First-principles data

Crystal	Symmetry	Method	Result	experimental value
GaIn2SbAs2	I-4m2	GGA-PBE	density 5.315 g/cm³; mean distance to the nearest neighbour 2.645 Å; lattice constant a 4.380 Å; lattice constant c 18.60 Å; mean distance from the Sb site to its 4 nearest neighbours 2.812 Å	-
CdSnSe₂	P4mm	rev-vdW-DF2	density 5.948 g/cm³; mean distance to the nearest neighbour 2.772 Å; lattice constant a 5.249 Å; lattice constant c 3.942 Å; mean distance from the Se site to its 4 nearest neighbours 2.835 Å	-
BaAuBi	P63/mmc	GGA-PBEsol	density 9.509 g/cm³; mean distance to the nearest neighbour 3.090 Å; lattice constant a 4.878 Å; lattice constant c 9.209 Å; mean distance from the Au site to its 3 nearest neighbours 2.816 Å	a = 4.886, c = 9.241 Å (diffraction)
delta′-NbN	-	GGA-PBEsol	density 8.557 g/cm³; mean distance to the nearest neighbour 2.189 Å; lattice constant a 2.953 Å; lattice constant c 5.495 Å; mean distance from the Nb site to its 6 nearest neighbours 2.189 Å	a = 2.968, c = 5.549 Å (δ', anti-NiAs type, 298 K); NbN (hexagonal): density 8.43 g/cm³
CaSc₂HfO₆	P4/mmm	GGA-PBE	density 5.338 g/cm³; mean distance to the nearest neighbour 2.134 Å; lattice constant a 3.925 Å; lattice constant c 8.166 Å; mean distance from the Ca site to its 4 nearest neighbours 2.776 Å	-
AgCuMn₂As₂	Pmm2	GGA-PBEsol	density 8.013 g/cm³; mean distance to the nearest neighbour 2.452 Å; lattice constant a 3.658 Å; lattice constant b 3.659 Å; lattice constant c 6.675 Å; mean distance from the As site to its first shell of neighbours 2.385 Å	-
TaHfCN	R3m	GGA-PBEsol	density 14.26 g/cm³; mean distance to the nearest neighbour 2.219 Å; lattice constant a 3.163 Å; mean distance from the Hf site to its 6 nearest neighbours 2.257 Å	-
SnMgSe₂	P6̄m2	r2SCAN+rVV10	density 3.816 g/cm³; mean distance to the nearest neighbour 2.612 Å; lattice constant a 4.171 Å; lattice constant c 17.39 Å; mean distance from the Mg site to its 3 nearest neighbours 2.439 Å	-
Zr₂GeSiO₈	Cmm2	GGA-PBEsol	density 5.373 g/cm³; mean distance to the nearest neighbour 1.874 Å; lattice constant a 6.435 Å; lattice constant b 6.484 Å; lattice constant c 6.091 Å; mean distance from the Zr site to its 6 nearest neighbours 2.081 Å	-
ReSSe	R3m	PBE+D3(BJ)	density 9.104 g/cm³; mean distance to the nearest neighbour 2.438 Å; lattice constant a 3.131 Å; lattice constant c 19.16 Å; mean distance from the Re site to its 6 nearest neighbours 2.474 Å	-
BaFe₂P₂Cl₂	C2/m	GGA-PBEsol	density 4.535 g/cm³; mean distance to the nearest neighbour 2.322 Å; lattice constant a 9.925 Å; lattice constant b 5.042 Å; lattice constant c 7.202 Å; β of the conventional cell 129.1 °	-
CuSnO₂	P4mm	rVV10	density 5.508 g/cm³; mean distance to the nearest neighbour 2.046 Å; lattice constant a 3.865 Å; lattice constant c 4.324 Å; mean distance from the Cu site to its 4 nearest neighbours 1.966 Å	-